First-principles data

PBEsol predicts that Ti$_{5}$SiCN$_{3}$ [Imm2] has a bulk modulus B$_{0}$ of 221 GPa.
PET-OMat-S (machine-learned potential) predicts that Ca5Mg4Y [P4/mmm] has a bulk modulus B$_{0}$ of 25 GPa.
PET-MAD-S 1.6+D3(BJ) (machine-learned potential) predicts that CuAlTeS [P-4] has a bulk modulus B$_{0}$ of 68 GPa.
MEAM (force field) gives Y$_{3}$Mg$_{2}$ [P4/mmm] a bulk modulus B$_{0}$ of 45 GPa.
PET-OMat-S (machine-learned potential) predicts that Co2Ni7PtPd2 [I4mm] has a bulk modulus B$_{0}$ of 191 GPa.
PBEsol gives ordered ZnSe$_{0.5}$Te$_{0.5}$ [I$\bar{4}$2d] a bulk modulus B$_{0}$ of 57 GPa.
MACE-MPA-0 (machine-learned potential) gives FeRuLaP$_{2}$ [I$\bar{4}$m2] a bulk modulus B$_{0}$ of 114 GPa.
PET-OMat-S (machine-learned potential) gives Mo$_{3}$Nb$_{2}$Si$_{10}$ [Fmmm] a bulk modulus B$_{0}$ of 186 GPa.
PBEsol gives SnPd$_{2}$P [Pnma] a bulk modulus B$_{0}$ of 133 GPa.
HSE06 predicts that RuFe$_{2}$B$_{3}$ [R32] has a bulk modulus B$_{0}$ of 329 GPa.
r²SCAN predicts that Sr$_{5}$N$_{2}$SeS [Cm] has a bulk modulus B$_{0}$ of 49 GPa.
SevenNet-0 (machine-learned potential) predicts that NiTiSi [P$\bar{6}$2m] has a bulk modulus B$_{0}$ of 179 GPa.
PBEsol predicts that Co$_{2}$Mn$_{3}$ [C2/c] has a bulk modulus B$_{0}$ of 309 GPa.
PBEsol gives ZrZn$_{2}$Ge$_{2}$ [Cmcm] a bulk modulus B$_{0}$ of 112 GPa.
PET-OMat-S (machine-learned potential) gives Sc$_{5}$Si$_{2}$Te$_{2}$ [Cmce] a bulk modulus B$_{0}$ of 70 GPa.
PBEsol predicts that Pb$_{4}$Ir$_{3}$CoNb$_{4}$ [P$\bar{4}$3m] has a bulk modulus B$_{0}$ of 169 GPa.
SevenNet-l3i5 (machine-learned potential) predicts that Nb$_{6}$CP$_{2}$ [C2/m] has a bulk modulus B$_{0}$ of 167 GPa.
When HfGeO4 (I41/a) is measured, the bulk modulus is 242 GPa (high-pressure angle-dispersive powder X-ray diffraction). PBEsol predicts that HfGeO$_{4}$ (hafnium germanate) [P4/nbm] has a bulk modulus B$_{0}$ of 241 GPa.
PBEsol predicts that Al$_{2}$W$_{2}$Mo$_{3}$Ta [I4mm] has a bulk modulus B$_{0}$ of 221 GPa.
PET-OMat-S (machine-learned potential) predicts that CdCs$_{2}$AsH [P2$_{1}$/m] has a bulk modulus B$_{0}$ of 13 GPa.
SevenNet-l3i5 (machine-learned potential) predicts that SnAuPdSb [P3m1] has a bulk modulus B$_{0}$ of 86 GPa.
EAM (force field) predicts that PtCuMo$_{6}$ [Pm$\bar{3}$] has a bulk modulus B$_{0}$ of 225 GPa.
r²SCAN gives CuAu3In8 [P422] a bulk modulus B$_{0}$ of 75 GPa.
EAM (force field) predicts that Ni$_{8}$Co$_{3}$ [C2/m] has a bulk modulus B$_{0}$ of 190 GPa.